Calculated properties

1. ZrAgCd (space group P63/mmc): DFT-r2SCAN formation energy of the most stable exchange antisite pair 0.44 eV
2. HfNi6Si4 (space group R-3m), (10-17) surface, no spin: DFT-PBEsol work function φ 4.7 eV
3. BaPtSb (space group P$\bar{6}$m2): r2SCAN+rVV10 shear modulus μ 25 GPa, Young's modulus of elasticity 68 GPa
4. ordered FeGe$_{0.5}$Si$_{0.5}$ (space group P4/mmm), S in an interstitial position (S$_{i}$): DFT-r2SCAN binding energy of an extra sulfur atom to the host lattice -4.62 eV, ΔV on adding one S atom 31.9 Å^3, total magnetic moment of the cell with one extra S atom relative to the pristine cell 6.36 μB
5. LiSi$_2$N$_3$ (space group Cmc2$_1$), (110) surface: G0W0@r2SCAN, with the vacuum from r2SCAN E$_{vac}$ − E$_{CBM}$ (G_0W_0) -0.33 eV, ionisation energy of the most stable surface (G₀W₀) 7.10 eV
6. Fe$_3$Co (space group P4/mmm), (100) surface: the study of adsorption in BEEF-vdW (on RPBE's structures) BEEF-vdW error estimate for E$_{ads}$(O) 0.20 eV
7. stannite copper cadmium tin selenide (space group I$\bar{4}$2m): DFT-HSE06 theoretical minimum direct energy gap 0.61 eV, theoretical electronic band gap E$_g$ with SOC included 0.54 eV [experiment: band gap 0.98 eV, band gap 0.9 eV (stannite, 298 K)]
8. Ga$_2$SnBr$_6$ (space group R3): HSE06+D3 total magnetic moment per atom 0.0 Bohr magnetons per atom
9. KLuTe$_2$ (space group R$\bar{3}$m): r2SCAN+rVV10 bulk modulus K 34 GPa
10. NiAs-type barium oxide (space group P6$_3$/mmc): DFT-r2SCAN E$_f$ -2.8 eV atom⁻¹ [experiment: BaO (Fm-3m): formation enthalpy -548 kJ/mol (quoted experimental value)]
11. BaBeSiO$_4$ (space group Cm): DFT-r2SCAN static dielectric constant κ 9
12. Cu2BeSnTe4 (space group I-4): r2SCAN+rVV10 atomic volume 27 Å^3/atom
13. CuMgInTe$_3$ (space group C222$_1$): r2SCAN+rVV10 E$_f$ -0.5 eV atom⁻¹
14. NZP-type RbZr$_2$(AsO$_4$)$_3$: DFT-r2SCAN atomic volume 16 Å^3/atom
15. B2 TiCo (space group Pm-3m), (110) surface: DFT-r2SCAN (remark: on (110), nearest to Co and Ti) DFT-r2SCAN reaction barrier for H$_2$O dissociation from the adsorbed molecular precursor 0.30 eV, r2SCAN energy of H$_2$O fragments coadsorbed on neighboring sites -2.98 eV, transition-state energy E$_{TS}$ for dissociative adsorption of H$_2$O (r²SCAN) -0.576 eV
16. Mg7In8ReF40 (space group P-1): DFT-r2SCAN (remark: the magnetic order is undecided) largest atomic magnetic moment 1.02 μB, magnetization 0.03 T, absolute spin polarisation at the Fermi level 18 %, min(E$_{non}$-FM) − E$_{FM}$ 0.0 meV per magnetic atom